Simulation summary

r2SCAN+rVV10 with HSE06 band edges run on orthorhombic BiCuS₂ [Pnma], Cu monovacancy (V_Cu), in the growth that favours it most finished: formation energy with Fermi level in mid gap = 0.61 eV
HSE run on (001)-oriented tetragonal Tl₆SCl₄ surface [P4/mnc], outermost layer half a plane of Cl, subsurface Tl, from the bulk band edges finished: electron affinity = 3.4 eV
r²SCAN run on danburite (CaSi₂B₂O₈), (101)-oriented surface, outermost layer 2 O, subsurface Ca finished: filled surface states above valence top = 0.93 eV, empty surface states below conduction bottom = 0.45 eV, tensile surface stress averaged over directions = -0.6 N/m
HSE run on (111̄)-oriented monoclinic RbVF₄·2H₂O surface [C2/c], outermost layer Rb, subsurface H, from the bulk band edges finished: electron affinity = 1.8 eV
r2SCAN+rVV10 run on (110)-oriented stannite Cu₂ZnSiTe₄ surface, outermost layer ZnSiTe₂, subsurface Cu₂Te₂, from the bulk band edges finished: ionization potential = 5.0 eV
r2SCAN with HSE06 band edges run on beta-K2SO4-type Ba₂SiO₄, Si monovacancy (V_Si) (remark: further charges may be stable) finished: unpaired electrons (charge -4) = 0.00
r²SCAN run on (111̄)-oriented monoclinic Sr₅Mn₂N₆ surface [C2/c], outermost layer Sr (out of SrN), subsurface N (out of SrN) and Sr, from the bulk band edges finished: electron affinity = 2.5 eV
HSE run on SnTe2S6 [C2/m], (40-1) surface, ending in S over Te, from the bulk band edges finished: electron affinity = 4.8 eV
r²SCAN run on Ba5Ta4O15 [P-3m1] finished: volume = 14 Å³ per atom [experimental value: volume = 14.29 Å³/atom (298 K, diffraction)]
r2SCAN+rVV10 with HSE06 band edges run on InAsS3 [Pnma], interstitial S (remark: further charges may be stable) finished: transition level above valence band (+4/+2) = 0.44 eV, transition level below conduction band (+4/+2) = 1.22 eV, transition level above valence band (+2/0) = 0.86 eV, transition level below conduction band (+2/0) = 0.80 eV
HSE run on HfZrO4 [Pc], Al on Hf's site next to Ti on Hf's site, an ordered alloy (remark: Al_Hf–Ti_Hf(+1) can rearrange into a lower defect; Al_Hf–Ti_Hf can rearrange into a lower defect; the host may rearrange around Al_Hf–Ti_Hf(+1)) finished: net spin moment (charge +1) = 2 μB
r²SCAN run on 4H-SiC [P63mc], Al on Si's site next to interstitial O finished: transition level above valence band (+1/0) = -0.02 eV, transition level above valence band (0/-1) = 1.11 eV, transition level above valence band (-1/-3) = 2.44 eV